{"compound": "SrMnO₂", "space_group": "Pna2₁, no. 33", "method": "HSE06", "computed direct band gap [eV]": 2.75}
{"compound": "FeZrO4", "space_group": "I4/mcm", "method": "r²SCAN+U", "computed direct band gap [eV]": 0.78}
{"compound": "AuRhO₂", "space_group": "R3̄m, no. 166", "method": "r²SCANh", "computed direct band gap [eV]": 2.29, "theoretical density [g/cm^3]": 10.94, "energy relative to competing phases [meV/atom]": 8}
{"compound": "NaLaReTcO₆", "space_group": "R3, no. 146", "method": "r2SCAN", "computed direct band gap [eV]": 1.07}
{"compound": "CuMgV2O6", "space_group": "Pna21", "method": "r²SCAN+U", "computed direct band gap [eV]": 0.61}
{"compound": "K₂CoO₃", "space_group": "Cmce, no. 64", "method": "HSE06", "computed direct band gap [eV]": 3.15, "theoretical density [g/cm^3]": 2.97}
{"compound": "Ti3SiO6", "space_group": "C2", "method": "r²SCAN+U", "computed direct band gap [eV]": 1.13}
{"compound": "GeSb₂O₇", "space_group": "P2₁/c, no. 14", "method": "r²SCAN+rVV10", "computed direct band gap [eV]": 1.64}
{"compound": "MnO", "space_group": "R3̄m, no. 166", "method": "HSE06", "computed direct band gap [eV]": 3.06, "theoretical density [g/cm^3]": 5.41, "energy relative to competing phases [meV/atom]": 65, "experiment": "MnO (Fm-3m): density = 5440 kg/m³ (293 K)"}
{"compound": "LaMnAlO4", "space_group": "P4/nmm", "method": "r²SCAN+U", "computed direct band gap [eV]": 3.06}
{"compound": "Ca6La2NiMn3Ge4O24", "space_group": "R-3", "method": "HSE06", "computed direct band gap [eV]": 2.08}
{"compound": "YB₃O₆", "space_group": "I4̄2d, no. 122", "method": "HSE06", "computed direct band gap [eV]": 7.55}
{"compound": "SrRuO5", "space_group": "P4/nmm", "method": "r2SCAN", "computed direct band gap [eV]": 0.64}
{"compound": "Li₂BiIO₅", "space_group": "P1̄, no. 2", "method": "r2SCAN", "computed direct band gap [eV]": 2.42}
{"compound": "BaMgMoO₅", "space_group": "P1̄, no. 2", "method": "r2SCAN", "computed direct band gap [eV]": 2.71}
{"compound": "Fe9F31", "space_group": "P1", "method": "HSE06", "computed direct band gap [eV]": 5.15, "theoretical density [g/cm^3]": 3.38, "energy relative to competing phases [meV/atom]": 57}
{"compound": "Cu₂Se", "space_group": "C2/m, no. 12", "method": "HSE06", "computed direct band gap [eV]": 0.69, "computed SOC-corrected band gap [eV]": 0.66, "experiment": "Cu2Se (phase not stated): band gap = 1.2 eV; Cu2Se (α, Fm-3m): band gap = 1.25 eV"}
{"compound": "La₂SnO₅", "space_group": "Pnma, no. 62", "method": "r²SCAN+rVV10", "computed direct band gap [eV]": 3.62}
{"compound": "CuAu-ordered CuInS₂", "space_group": "P4̄m2, no. 115", "method": "HSE06", "computed direct band gap [eV]": 1.13, "experiment": "CuInS2 (chalcopyrite, I-42d): band gap = 1.53 eV (single crystal, 300 K, spectroscopic ellipsometry)"}
{"compound": "CaSiF6", "space_group": "Fm-3m", "method": "HSE06", "computed direct band gap [eV]": 9.77}
{"compound": "Cr₂ReO₆", "space_group": "P4₂/mnm, no. 136", "method": "r²SCANh", "computed direct band gap [eV]": 1.43, "theoretical density [g/cm^3]": 7.01, "energy relative to competing phases [meV/atom]": -1}
{"compound": "Zn₂SiO₃Se", "space_group": "Pbcm, no. 57", "method": "r²SCAN+rVV10", "computed direct band gap [eV]": 2.89}
{"compound": "Ba₂PdThO₆", "space_group": "R3̄, no. 148", "method": "HSE06", "computed direct band gap [eV]": 3.53}
{"compound": "Ca₅Fe₆O₁₄", "space_group": "R3̄, no. 148", "method": "HSE06", "computed direct band gap [eV]": 3.44}